We ran Boltzmann equation in r²SCAN on Y4Zr3O12 (P-1, #2) and found that its ratio of coherence conductivity κc to total lattice thermal conductivity κL at 300 K (BTE with the r2SCAN functional) is 9.14 %, its max-to-min anisotropy ratio of the phonon thermal conductivity at 300 K from r²SCAN BTE calculations is 1.37, its lattice thermal conductivity along the least conductive direction at 300 K (r2SCAN) is 5.38 W/(m·K), its mean fractional phonon linewidth at T = 300 K from r²SCAN Boltzmann transport calculations is 2.10 % and its directionally averaged lattice thermal conductivity κL at 300 K from the r2SCAN phonon BTE is 6.37 W/(m·K).
When chalcopyrite BeGeP2 is calculated with Boltzmann equation in r²SCAN, the ratio of coherence conductivity κc to total lattice thermal conductivity κL at 300 K (BTE with the r2SCAN functional) is 0.41 %, the max-to-min anisotropy ratio of the phonon thermal conductivity at 300 K from r²SCAN BTE calculations is 1.05, the κ_lat along the lowest-conductivity axis (T = 300 K, BTE, r²SCAN) is 66.47 W/(m·K), the average frequency-normalised phonon broadening at 300 K at the r2SCAN level is 0.2 % and the directionally averaged lattice thermal conductivity κL at 300 K from the r2SCAN phonon BTE is 67.61 W/(m·K).
We ran DFT (r2SCAN) on VAu4 (I4/m) and found that its rigidity modulus is 40 GPa and its E-modulus is 110 GPa.
We ran DFT (r2SCAN) on YMn4Ga4Al4 (I4/mmm) and found that its rigidity modulus is 62 GPa and its E-modulus is 150 GPa.
We ran DFT (r2SCAN) on Mg6Se5S (P31m, #157) and found that its volume is 26 Å³ per atom.
We ran r²SCAN+rVV10 on C36 MgNi2 (P63/mmc) (wavelength: 1000, thickness: 10) and found that its b* color value (+ yellow, − blue) is 6, its C*ab is 6, its flat-surface absorptance averaged over the solar spectrum is 33 %, its T_vis (daylight, 10 nm thick film) is 27 %, its spectral width of the hyperbolic region is 0.00 eV and its polarised reflectance contrast ΔR at 1000 nm is 3 points.
Experimentally, MnCoGe (TiNiSi type, Pnma) has a saturation moment per atom of 1.29 μB. Experimentally, MnCoGe (hexagonal Ni2In-type, P63/mmc) has an ordered moment of 2.4 μB (for Mn, NMR). When MnCoGe (P63mc, #186) is calculated with DFT (r2SCAN) (remark: the magnetic order is undecided), the largest site-resolved magnetic moment is 3.54 μ_B, the magnetic polarization J is 0.00 T, the absolute value of the spin polarization at EF is 0.00 % and the FM stabilisation energy against the most favourable competing order is -1 meV per magnetic atom.
We ran phonons alone in r²SCAN, at 300 K on D022 HfGa3 (I4/mmm, #139) and found that its r2SCAN electron mean free path at 300 K is 13.6 nm.
We ran r²SCAN+rVV10 on Ta12MoO33 (C2) and found that its ΔEf is -3.0 eV per atom.
When FeCo6Al5 (Cmmm, #65) is calculated with DFT (PBEsol), the largest phonon-limited transport spin polarisation along any direction is 0.00 %, the absolute value of the average spin polarisation of the phonon-limited current is 0.00 % and the electrical resistivity due to phonon scattering at 300 K along the least resistive direction is 21.77 μΩ·cm.
When olivine-type Ca2SiS4 is calculated with DFT (r2SCAN), the volume is 25 Å³ per atom.
When LaGaTe2 (P21/m, #11) is calculated with strained cells' stresses (r²SCAN), the AMSET input longitudinal modulus is 88 GPa.